{"compound": "Ag2Cl6NaSc", "space_group": "R-3", "system": "uniaxial strain ∥ [1-100]: -2%", "method": "PET-OMat-S+D3(BJ) (machine-learned potential)", "volume [Å³ per atom]": 23}
{"compound": "CuC2NH2I", "space_group": "P-1", "method": "BEEF-vdW", "remark": "doubtful", "electron effective mass [electron masses]": 2.77}
{"compound": "LiSScTe", "space_group": "R-3m", "method": "DFT (PBEsol)", "formation energy [eV per atom]": -1.4}
{"compound": "HgMg2S4Zn", "space_group": "I-42m", "method": "DFT (PBEsol)", "volume [Å³ per atom]": 22}
{"compound": "GeLiP", "space_group": "R3m", "method": "DFT-LDA", "electron effective mass [electron masses]": 0.26}
{"compound": "AlCoNbNi", "space_group": "F-43m", "system": "6 GPa", "method": "SevenNet-l3i5 (machine-learned potential)", "volume [Å³ per atom]": 13}
{"compound": "ScInPbI6", "space_group": "P312", "method": "DFT-LDA", "bulk modulus [GPa]": 20}
{"compound": "CsKNaP", "space_group": "P-3m1", "method": "MACE-MPA-0 (machine-learned potential)", "lowest optical phonon at the zone centre (negative if imaginary) [cm⁻¹]": 32.46}
{"compound": "GaN4Sc2Y", "space_group": "Pmm2", "method": "PET-OMAD-S (machine-learned potential)", "remark": "without LO-TO splitting", "highest zone-center phonon [cm⁻¹]": 626}
{"compound": "AsPPdRb2", "space_group": "P21/m", "method": "DFT (PBEsol)", "bulk modulus [GPa]": 22}
{"compound": "PtN2", "space_group": "Pa-3", "system": "-1.5% uniaxial strain along [001]", "method": "r2SCAN meta-GGA", "static dielectric constant": 19}
{"compound": "AgAl2CuTe4", "space_group": "I-4", "system": "under biaxial strain of +1% in the (100) plane", "method": "r2SCAN meta-GGA", "lowest optical phonon at the zone centre (negative if imaginary) [cm⁻¹]": 45.16, "mean electronic relative permittivity": 8.182, "long-wavelength refractive index (mean over directions)": 2.860}
{"compound": "BaGaMgSn2", "space_group": "I-4m2", "method": "SevenNet-0 (machine-learned potential)", "lowest optical phonon at the zone centre (negative if imaginary) [cm⁻¹]": 16.12}
{"compound": "Si", "space_group": "Ia-3", "method": "WC", "volume [Å³ per atom]": 18, "lab value": "volume 18.26 Å³/atom (diffraction)"}
{"compound": "Ag2F5Sc", "space_group": "Immm", "method": "PET-MAD-S 1.6 (machine-learned potential)", "remark": "doubtful: the cell is unstable against strain in DFT", "bulk modulus [GPa]": 55}
{"compound": "CaRuS6Sr2", "space_group": "I4/m", "method": "SevenNet-0 (machine-learned potential)", "formation energy [eV per atom]": -1.2}
{"compound": "CrMgO6Te", "space_group": "P312", "method": "DFT (PBEsol)", "formation energy [eV per atom]": -1.7}
{"compound": "AgAl2NiTi2", "space_group": "P-6m2", "method": "DFT (PBEsol)", "volume [Å³ per atom]": 15}
{"compound": "Ge6Ti2V", "space_group": "C222", "method": "DFT (PBEsol)", "remark": "without LO-TO splitting", "highest zone-center phonon [cm⁻¹]": 292}
{"compound": "Al3Ga2InP6", "space_group": "P3m1", "method": "DFT (PBEsol)", "remark": "doubtful", "mean electronic relative permittivity": 9.428, "long-wavelength refractive index (mean over directions)": 3.071}
{"compound": "K2O", "space_group": "Pnma", "method": "DD-RSH-CAM", "calculated band gap [eV]": 5.5}
{"compound": "CdCl3Rb", "space_group": "P63/mmc", "system": "under biaxial strain of +1.5% in the (10-10) plane", "method": "DFT (PBEsol)", "volume [Å³ per atom]": 29, "lab value": "unstrained CdCl3Rb (Pnma): volume 26.90 Å³/atom (diffraction)"}
{"compound": "AlGa3InSb5", "space_group": "R3m", "system": "under biaxial strain of +2% in the (0001) plane, other dimensions fixed", "method": "PET-OMat-S (machine-learned potential)", "lowest optical phonon at the zone centre (negative if imaginary) [cm⁻¹]": 28.85}
{"compound": "BrCu2I", "space_group": "P42cm", "method": "HSE06+D3(BJ)", "volume [Å³ per atom]": 26}
{"compound": "IrPt5", "space_group": "P2/m", "method": "PET-OMAD-S (machine-learned potential)", "volume [Å³ per atom]": 15}
{"compound": "Al3In2P5", "space_group": "I-4m2", "system": "1 GPa", "method": "SCAN", "volume [Å³ per atom]": 22}
{"compound": "TiNb2N3", "space_group": "P63/mmc", "method": "DFT-LDA", "density of states within about 0.4 eV of the Fermi level [states/eV per atom]": 0.362}
{"compound": "InLaZn4", "space_group": "Cmmm", "method": "r2SCAN meta-GGA", "calculated band gap [eV]": 0.0}
{"compound": "K2GeClBr3", "space_group": "Immm", "system": "on the lattice of Rb2GeClBr3", "method": "MACE-MPA-0 (machine-learned potential)", "lowest optical phonon at the zone centre (negative if imaginary) [cm⁻¹]": -125.4}
{"compound": "TeO3", "space_group": "R-3c", "method": "r2SCAN meta-GGA", "lattice constant a [Å]": 4.945, "lattice constant c [Å]": 13.08, "density [g/cm³]": 6.317, "mean distance to the nearest neighbour [Å]": 1.917, "lab value": "a = 4.908, c = 13.061 Å (diffraction), density 5.1 g/cm³"}
{"compound": "Ag2CaGeS4", "space_group": "I222", "system": "uniaxial strain ∥ [100]: +0.75%", "method": "r2SCAN+D3(BJ)", "volume [Å³ per atom]": 21}
{"compound": "Al7P2As2Sb3", "space_group": "R3m", "method": "DFT (PBEsol)", "remark": "doubtful", "electron effective mass [electron masses]": 0.16}